DFT results

Within DFT-r2SCAN, LiB4F13 (P1) is found to have a volume of 11.7 Å³ per atom.
CrU2N3 (Immm) was studied in DFT-PBE, where its volume equals 12.5 Å³ per atom.
Ra₂YPaO₆ (Fm3̄m) was studied in DFT-r2SCAN, where its volume equals 17.4 Å³ per atom.
Cs₅TlTe₂S (Amm2) was studied in optB86b-vdW, where its volume equals 44.0 Å³ per atom.
Li₂BaAs₂ (I4/mmm) was studied in DFT-r2SCAN, where its volume equals 22.1 Å³ per atom.
Within DFT-r2SCAN, Na₂ZrS₃ (C2/m) is found to have a volume of 21.2 Å³ per atom.
SrNi₂P₄ (I4/mmm) was studied in DFT-r2SCAN, where its volume equals 16.9 Å³ per atom.
RbAlO2 (P2/m) was studied in DFT-r2SCAN, where its volume equals 16.2 Å³ per atom. Experiment gives RbAlO2 (Fd-3m) a volume of 15.47 Å³/atom (diffraction).
CaCu2S2 (P-3m1) was studied in DFT-HSE06, where its volume equals 17.5 Å³ per atom.
Within LAK, SrMg2P2 (P-3m1) is found to have a volume of 23.3 Å³ per atom.
NiFeO(AsO₄) (P1̄) was studied in r2SCAN+U, where its volume equals 10.9 Å³ per atom.
Within HSEsol, MgInGaTe₄ (I4̄) is found to have a volume of 33.4 Å³ per atom.
YRh₃B₂ (P6/mmm) was studied in DFT-r2SCAN, where its volume equals 13.1 Å³ per atom.
ScZr₂Si₆ (Cmcm) was studied in DFT-r2SCAN, where its volume equals 16.8 Å³ per atom.
KNa₂Sb (Fm3̄m) was studied in DFT-PBE, where its volume equals 29.6 Å³ per atom.
chromium arsenate (P4̄2₁m) was studied in PBE+U, where its volume equals 9.9 Å³ per atom.
CsMoSe₂ (Cmmm) was studied in DFT-r2SCAN, where its volume equals 31.0 Å³ per atom.
KBiZrS₄ (P1̄) was studied in r2SCAN+rVV10, where its volume equals 28.0 Å³ per atom.
Fe4AlSi5 (Pmma) was studied in r2SCAN+rVV10, where its volume equals 11.6 Å³ per atom.
Within DFT-r2SCAN, FeNiGe (P6₃/mmc) is found to have a volume of 12.1 Å³ per atom.
Within r2SCAN+D4, SiH2Cl2 (Cmcm) is found to have a volume of 20.9 Å³ per atom.
Cs₅TlPo₂S (Amm2) was studied in optB86b-vdW, where its volume equals 45.7 Å³ per atom.
manganese(IV) oxyhydroxide (Cm) was studied in r2SCAN+U, where its volume equals 8.2 Å³ per atom.
Within r2SCAN+U, Rb₂CoPdF₆ (C2/m) is found to have a volume of 15.8 Å³ per atom.
Th2SbON (I-4m2) was studied in r2SCANh, where its volume equals 21.1 Å³ per atom.
Within r2SCAN+rVV10, TcAs (Pnma) is found to have a volume of 15.1 Å³ per atom.
Within r2SCAN+rVV10, PdPtBr₄ (C2/c) is found to have a volume of 25.4 Å³ per atom.
CsBi₂Br₇ (P4₂/m) was studied in HSEsol, where its volume equals 43.9 Å³ per atom.
Within DFT-r2SCAN, Lu₂Au (Pnma) is found to have a volume of 24.2 Å³ per atom.
DyMo₂Al₄ (I4/mmm) was studied in DFT-r2SCAN, where its volume equals 17.1 Å³ per atom.
Within r2SCAN+rVV10, LiTaO₂F₂ (P4/nmm) is found to have a volume of 10.9 Å³ per atom.
TiAl₂ (I4₁/amd) (spin-paired calculation) was studied in DFT-r2SCAN, where its volume equals 15.7 Å³ per atom. In the lab, TiAl2 (Cmmm) shows a volume of 16.09 Å³/atom (diffraction).